LuPd3 (space group Pm-3m) | LDA (remark: without LO-TO splitting) | top zone-centre optical mode 190 cm-1
ZrO2 (space group P42/nmc), at 5 GPa | GGA-PBEsol (remark: without LO-TO splitting) | top zone-centre optical mode 664 cm-1 [experimental value: ZrO2 (tetragonal, P42/nmc) at ambient pressure: highest zone-centre phonon = 648 cm⁻¹ (powder, Raman spectroscopy)]
Cr3Sn (space group Pm-3n) | GGA-PBEsol (remark: without LO-TO splitting) | top zone-centre optical mode 300 cm-1
magnesium dichloride (space group P42/mnm, tetragonal) | GGA-PBEsol (remark: without LO-TO splitting) | top zone-centre optical mode 315 cm-1